Simulation summary

GGA-PBEsol predicts that BeCdSeTe (P3m1) has a volume per atom of 24.9 Å³/atom.
GGA-PBE gives NiFeB₂ (Amm2) (-1.2% equibiaxial strain in (001)) a volume per atom of 7.9 Å³/atom.
DFT-LDA predicts that epsilon-TaN (P-62m) has a volume per atom of 11.0 Å³/atom. As measured, it has a volume of 11.34 Å³/atom (diffraction).
r2SCAN+rVV10 gives Sn₅MgO₆ (P4mm) (+1.5% equibiaxial strain in (001)) an electron band mass of 0.37 m0.
GGA-PBE predicts that a nanosheet of SnSe (isotropic in-plane strain of +1.5%) has a calculated direct gap Eg,dir of 1.203 eV.
PET-OMAD-S (machine-learned potential) predicts that WMoO6 (P6/mmm) has a bulk elastic modulus of 171 GPa.
PBE+U predicts that CaNi2As2O8 (R-3) has a largest atomic spin magnetic moment of 1.790 Bohr magnetons.
DFT-LDA gives WMo (Cmme) (-0.8% biaxial strain in the (001) plane) a density of electronic states g(E) within roughly 0.2 eV on either side of the Fermi level of 0.552 states/eV per atom and a mean in-plane normal stress in the tension-positive convention of -4.365 GPa.
GGA-PBEsol predicts that a sheet of HfZrS2Se2 (-0.75% biaxial strain in its plane) has a CBM depth below vacuum of 5.29 eV.
GGA-PBE predicts that a nanosheet of SnSeTe (remark: doubtful) has an E_vac − EF of 5.41 eV.
GGA-PBEsol predicts that PtTiCa₂O₆ (C2/m) has a volume per atom of 11.1 Å³/atom.
GGA-PBE predicts that TiSc₂CaO₆ (Imm2) (remark: doubtful: it includes the strain energy of another functional's geometry) has a heat of formation of -3.21 eV per atom.
GGA-PBEsol predicts that Nb₃TaS₈ (P2/m) has a ⟨dNN⟩ (S site, 3-fold coordination) of 2.436 Å.
GGA-PBEsol gives TiPbSr₂O₆ (P4mm) a volume per atom of 14.5 Å³/atom.
HSE predicts that MoOS (F-43m) has a calculated bandgap of 1.47 eV.
GGA-PBEsol predicts that Ta₂Ti (P-3m1) has a volume per atom of 17.3 Å³/atom.
GGA-PBEsol gives ferroelectric LiNbO3 (R3c) (started as Cc) (remark: without LO-TO splitting) a highest optical phonon frequency at Γ of 877 cm^-1. Experiment gives LiNbO3 (R-3) a highest zone-centre phonon of 738 cm⁻¹ (powder, Raman scattering).
HSE gives a nanosheet of Zr₂N₂ClBr a calculated bandgap of 2.81 eV.
r²SCAN gives MoWN2 (Pmm2) a volume per atom of 10.1 Å³/atom.
LDA (VWN) predicts that a nanosheet of PtSeTe (isotropic in-plane strain of -0.5%) has a density of electronic states g(E) within roughly 0.2 eV on either side of the Fermi level of 0.310 states/eV per atom.
PET-MAD-S 1.6 (machine-learned potential) gives BaNaF₃ (Pm-3m) (remark: without LO-TO splitting) a highest optical phonon frequency at Γ of 491 cm^-1.
HSE06@PBE predicts that a nanosheet of MoWSe₄ (isotropic in-plane strain of -2.4%) (remark: doubtful: the step to a band edge, which was taken from another method's bands, may not hold here) has a calculated direct gap Eg,dir of 2.006 eV.
GGA-PBE predicts that Ni4GeSi3 (Pm) (remark: doubtful: it includes the strain energy of another functional's geometry) has a heat of formation of -0.44 eV per atom.
r²SCAN gives Pd₃Fe (Pm-3m) (at the lattice parameters of FeCo₃) a wavenumber of the lowest-lying optical phonon at the Brillouin zone centre (negative if imaginary) of 225.9 cm^-1.